compound; space group; system; theory; remark; result; experiment
Zr4CN3; Pm-3m; -; PBE; doubtful; density of states within about 0.4 eV of the Fermi level 0.298 states/eV per atom; -
CoCu (112̄0) surface; P6̄m2; film thickness 8.6 Å; PBEsol; -; "mean distance to the nearest neighbour 2.368 Å; distance between the film's outermost nuclei 7.382 Å; shortest distance between two atoms 2.281 Å"; -
ordered Ta₀.₂₅Nb₀.₇₅ (110) surface; Fm3̄m; film thickness 6.9 Å; PET-OMat-S (machine-learned potential); -; surface energy 2.07 J/m²; -
Al₂CO (112̄0) surface; R3m; film thickness 4.8 Å; PBEsol; -; surface energy 1.61 J/m²; -
HfZrSe2Te2; C2/m; -; LDA; -; density of states within about 0.2 eV of the Fermi level 0.208 states/eV per atom; -
Hf₃SeS₅; -; sheet; r²SCAN; -; electron affinity 5.07 eV; -
LaSO (110) surface; Cmce; film thickness 10.7 Å; BLYP+D3(BJ); -; calculated band gap 1.96 eV; LaSO (Cmce): optical gap 2.56 eV (the onset of absorption within the sulphur pairs, at an unstated temperature, by diffuse reflectance, on a powder)
rocksalt SnTe; -; neutral Vac_{Te} center, 32-atom host supercell, Te-rich regime; PET-OMat-S (machine-learned potential); -; formation energy 1.79 eV; -
Te₅Se; P2; -; PBE; -; "lattice constant a 5.805 Å; lattice constant b 4.520 Å; lattice constant c 7.668 Å"; -
Y2ScInN4; I4/mmm; (100) surface, 9.5 Å film; PBE; -; surface energy 0.85 J/m²; -
HfZrTiN₃; P3m1; -; LDA+SOC; -; density of states within about 0.4 eV of the Fermi level 0.352 states/eV per atom; -
Bi3SbTe6; Cm; -; PBE+D3(BJ); -; mean spacing of the layers 10.07 Å; -